First-principles data

In the lab, TiCu (P4/nmm) shows a formation enthalpy of -22.2 kJ/mol (powder, calorimetry). At the LDA level, TiCu [C2/m] (remark: doubtful: it includes the strain energy of another functional's geometry) shows an E_f of 0.06 eV per atom.
Measurements on SiC (cubic, beta, F-43m) find a formation enthalpy of -65.3 kJ/mol (298.15 K). According to rev-vdW-DF2, 2H-SiC [P63mc] (started as wurtzite) has an E_f of -0.25 eV per atom.